At the HSE06 level, MgVSe2 [C2/m] shows a net magnetic moment μ of 0.00 Bohr magnetons per atom.
According to MVS, Pt<sub>2</sub>S<sub>3</sub> [R-3m] (pressure: 4.5 GPa) has a DOS within ~0.2 eV of E<sub>F</sub> of 0.209 states/eV per atom.
According to PET-OMat-S (machine-learned potential), Zr<sub>6</sub>ZnSb<sub>2</sub> [P-62m] has a V/N of 22.1 Å^3/atom.
At the r2SCAN level, Cr4AgZnS8 [F-43m] shows an elastic constant C<sub>44</sub> of 31.33 GPa, a highest spin moment of any atom of 2.855 μB, a Poisson's ratio (Voigt–Reuss–Hill average) of 0.367, a polycrystalline P-wave velocity of 5.537 km/s, a transverse elastic wave velocity in the polycrystal of 2.540 km/s and a Debye temperature from elastic wave velocities of 323.6 K.
At the LAK level, HfZr<sub>2</sub>NiSi<sub>4</sub> [Pm] (remark: doubtful: it includes the strain energy of another functional's geometry) shows a heat of formation of -0.52 eV per atom.
At the HSE06 level, MgCd<sub>6</sub>Te<sub>7</sub> [R3m] shows a theoretical E<sub>g</sub> (direct) of 1.676 eV.
According to PET-OMAD-S (machine-learned potential), Nb3Mo3SnGe [R3] has a heat of formation of -0.20 eV per atom.
According to r²SCAN0, C<sub>7</sub>H<sub>8</sub>Cl<sub>2</sub>O<sub>4</sub> [C2] (pressure: 4 GPa) has a theoretical band gap of 6.24 eV.
According to r2SCAN, HfCrN [P4/nmm] has a bulk modulus B of 265 GPa.
According to PBEsol, Ba<sub>2</sub>CuAg<sub>3</sub>O<sub>4</sub> [C2/m] has a V/N of 17.5 Å^3/atom.
At the r2SCAN level, ordered In0.1Ga0.1Al0.8As0.4P0.6 [Pm] ((001)-plane biaxial strain: +0.75%) shows a direction-averaged hole mass m<sub>h</sub> (harmonic mean) of 0.301 m₀, a total energy per atom referenced to zero strain of 1.411 meV per atom and a direction-averaged in-plane stress σ<sub>ip</sub> (positive for tension) of 1.365 GPa.
At the SOGGA level, CoAg<sub>4</sub>Cu<sub>5</sub> [P3m1] shows a V/N of 13.4 Å^3/atom.
According to PBEsol, Mg2HgZnTe4 [R3m] has a ρ<sub>calc</sub> of 5.304 g/cm^3, a mean distance to the closest neighbouring atom of 2.736 Å, a lattice parameter a of 4.495 Å, a cell parameter along the c axis of 44.29 Å and a ⟨d<sub>NN</sub>⟩ (Te site, 4-fold coordination) of 2.759 Å.
At the r2SCAN level, MgHgZn<sub>8</sub>Se<sub>6</sub>Te<sub>4</sub> [C2] shows a heat of formation of -0.71 eV per atom.
According to PBEsol, Fe<sub>2</sub>AgMg<sub>3</sub> [P4/mmm] has a frequency of the lowest Γ-point optical mode (negative values denote imaginary frequencies) of 77.89 cm⁻¹.
According to PBEsol+DMFT, Sn<sub>2</sub>VTe<sub>4</sub> [P-1] has a largest screened d-shell local moment in the paramagnetic phase of 2.813 μB and a maximum instantaneous local moment of a d shell of 3.058 μB.
At the PBEsol level, NiRu2Ge2 [P4/mbm] (at 5 GPa) shows a V/N of 13.4 Å^3/atom.
At the PBEsol level, TaNi3Si5 [Imm2] shows a V/N of 13.8 Å^3/atom.
According to PET-OMat-S (machine-learned potential), Zr<sub>2</sub>TiCu<sub>3</sub> [P4/mmm] has a V/N of 16.4 Å^3/atom.
At the Stillinger-Weber (force field) level, ZnS [P3m1] shows a V/N of 19.8 Å^3/atom. Experimentally, ZnS (16-layer polytype, P63mc) has a volume of 19.78 Å³/atom (diffraction).
At the LDA level, Hf<sub>2</sub>VAl [P4/mmm] (at the lattice parameters of Hf<sub>2</sub>VIn) shows a theoretical band gap of 0.00 eV.
According to PBEsol+DMFT, Rh5PtNi4 [P3m1] has a largest screened d-shell local moment in the paramagnetic phase of 0.330 μB, a maximum instantaneous local moment of a d shell of 1.317 μB and a quasiparticle mass renormalisation of 1.653.
According to SCAN+rVV10, CaPb2Te3 [P-3m1] has an effective mass of electrons of 0.18 m₀.
According to rVV10, C<sub>20</sub>H<sub>16</sub>Br<sub>2</sub> [P-1] (+0.75% (001) biaxial strain) has a V/N of 10.3 Å^3/atom. Experiment gives unstrained C20H16Br2 (P-1) a volume of 10.60 Å³/atom (133 K, diffraction).